Calculated properties

PBEsol run on Hf7ZrC8 (space group C2/m) (remark: doubtful: it includes the strain energy of another functional's geometry) finished: ΔEf = -1.00 eV/atom
LDA run on Ge3 Si1(10-10) surface (space group P63mc), 13.6 Å film with H-terminated surfaces finished: VBM depth below vacuum = 4.45 eV
PBEsol run on Cd1 Mg1 Te2(11-20) surface (space group P3m1), thickness t = 9.2 Å finished: surface energy σ = 0.29 J/m2
SevenNet-0 (machine-learned potential) run on rock-salt yttrium monoantimonide (space group Fm-3m) finished: average volume per atom = 30.1 Å³/atom [observed: volume 29.28 Å³/atom (diffraction)]